DFT results

dimanganese phosphide (P-62m, No. 189), spin polarisation off by RPBE -> atomic volume 11 Å³ per atom [experimental value: Mn2P (P-62m): volume = 12.26 Å³/atom (diffraction)]
In₂AlAsSb₂ (P3m1, No. 156), keeping the Ga₂AlAsSb₂ lattice by PBEsol -> density of states N(E) averaged over approximately EF ± 0.2 eV 0.050 states/eV per atom
AuNiF₃ (R-3, No. 148) by r2SCAN -> net magnetization 0.4 Bohr magnetons per atom
SnBi (I-4m2, No. 119), (100) plane strained biaxially by +3.6%, remaining dimensions unchanged by r2SCAN -> calculated energy band gap 0.0 eV